Simulation summary

| crystal | symmetry | system | method | remark | result | experiment |
|---|---|---|---|---|---|---|
| SrCa2F6 | P-31m | +0.8% biaxial strain in the (0001) plane | HSE06+BSE | - | binding energy of the lowest direct exciton 1.588 eV; energy of the lowest bright exciton 7.151 eV; refractive index at 589 nm with excitons 1.489 | - |
| beta-BaHfP₂O₈ | - | - | HSE06+BSE | - | binding energy of the lowest direct exciton 1.057 eV; refractive index at 589 nm with excitons 1.791 | - |
| LaLuInF7 | Amm2 | - | HSE06+BSE | doubtful | binding energy of the lowest direct exciton 0.972 eV; energy of the lowest bright exciton 4.379 eV; refractive index at 589 nm with excitons 1.747 | - |
| triclinic SO₂ | No. 1 | under an applied pressure of 2 GPa | HSE06+BSE | - | binding energy of the lowest direct exciton 3.000 eV; energy of the lowest bright exciton 1.614 eV | - |
| rhombohedral ZnSnF₆ | No. 148 | (0001) biaxial strain, ε = -1.5% | HSE06+BSE | - | binding energy of the lowest direct exciton 1.189 eV; refractive index at 589 nm with excitons 1.560 | - |
| MgS2 | Pa-3 | -1% biaxial strain in the (001) plane | G0W0+BSE | - | binding energy of the lowest direct exciton 0.574 eV; energy of the lowest bright exciton 3.970 eV; refractive index at 589 nm with excitons 2.334 | - |
| monoclinic BaCO₃ | - | under an applied pressure of 12 GPa | HSE06+BSE | - | binding energy of the lowest direct exciton 2.054 eV; refractive index at 589 nm with excitons 1.932 | BaCO3 (aragonite type, Pnma) at ambient pressure: refractive index = 1.62 (average over the principal directions) |
| rhombohedral KNCO | No. 160 | - | HSE06+BSE | - | binding energy of the lowest direct exciton 2.443 eV; energy of the lowest bright exciton 3.668 eV; refractive index at 589 nm with excitons 1.557 | - |
| TiO2 | P3221 | - | HSE06+BSE | - | binding energy of the lowest direct exciton 1.207 eV; energy of the lowest bright exciton 3.938 eV; refractive index at 589 nm with excitons 2.046 | TiO2 (P42/mnm): exciton binding = 0.004 eV (by wavelength-modulated optical absorption, on a single crystal); TiO2 (phase not stated): refractive index = 2.9 (at 488 nm, 298 K) |
| Na3InP2O8 | C2/m | - | HSE06+BSE | - | binding energy of the lowest direct exciton 0.869 eV; refractive index at 589 nm with excitons 1.713 | - |
| cubic RbNaS | No. 216 | - | HSE06+BSE | - | binding energy of the lowest direct exciton 0.588 eV; energy of the lowest bright exciton 2.616 eV; refractive index at 589 nm with excitons 2.387 | - |
| monoclinic CdH₄O₂Br₂ | No. 12 | - | G0W0+BSE | - | binding energy of the lowest direct exciton 0.697 eV; refractive index at 589 nm with excitons 1.741 | - |
| rhombohedral Ca₂SeTe | No. 166 | - | HSE06+BSE | - | binding energy of the lowest direct exciton 0.290 eV; refractive index at 589 nm with excitons 2.724 | - |
| monoclinic YClBr₂ | No. 12 | (001) biaxial strain, ε = +2.25% | HSE06+BSE | - | binding energy of the lowest direct exciton 1.315 eV; energy of the lowest bright exciton 4.172 eV; refractive index at 589 nm with excitons 1.943 | - |
| orthorhombic Zr₂TiSiO₈ | No. 21 | - | G0W0+BSE | - | binding energy of the lowest direct exciton 0.855 eV; energy of the lowest bright exciton 3.852 eV; refractive index at 589 nm with excitons 2.188 | - |
| triclinic H₄MgCdO₄ | No. 1 | - | HSE06+BSE | - | binding energy of the lowest direct exciton 0.757 eV; energy of the lowest bright exciton 3.941 eV; refractive index at 589 nm with excitons 1.734 | - |
| orthorhombic AgNO₃ | No. 18 | - | HSE06+BSE | - | binding energy of the lowest direct exciton 1.454 eV; energy of the lowest bright exciton 2.688 eV | - |
| rhombohedral MgLa₂GeO₆ | No. 148 | - | HSE06+BSE | doubtful | binding energy of the lowest direct exciton 0.555 eV; energy of the lowest bright exciton 5.569 eV; refractive index at 589 nm with excitons 2.136 | - |
| monoclinic LuH₂S₂Cl | No. 11 | - | HSE06+BSE | doubtful | binding energy of the lowest direct exciton 0.687 eV; refractive index at 589 nm with excitons 2.196 | - |
| trigonal LuAlWO₆ | No. 149 | cell parameters taken from LaAlWO₆ | HSE06+BSE | doubtful | binding energy of the lowest direct exciton 1.042 eV; energy of the lowest bright exciton 3.758 eV; refractive index at 589 nm with excitons 2.220 | - |
| triclinic AlSCl | No. 2 | - | HSE06+BSE | - | binding energy of the lowest direct exciton 0.880 eV; energy of the lowest bright exciton 4.545 eV; refractive index at 589 nm with excitons 2.008 | - |
| CaF2 | Pnma | - | HSE06+BSE | - | binding energy of the lowest direct exciton 1.432 eV; energy of the lowest bright exciton 8.538 eV; refractive index at 589 nm with excitons 1.582 | CaF2 (Fm-3m): exciton binding energy = 1 eV (single crystal, from exciton peak to conduction band bottom, spectra accuracy about 0.6 eV, X-ray emission/quantum yield spectra); CaF2 (fluorite, Fm-3m): refractive index = 1.43 (at 1000 nm) |
| tetragonal K₂NaNbO₈ | No. 121 | - | HSE06+BSE | - | binding energy of the lowest direct exciton 2.809 eV; energy of the lowest bright exciton 3.295 eV | - |
| Na2H2ClF3 | Pm | +4.5% biaxial strain in the (001) plane | HSE06+BSE | - | binding energy of the lowest direct exciton 1.621 eV; energy of the lowest bright exciton 4.649 eV; refractive index at 589 nm with excitons 1.467 | - |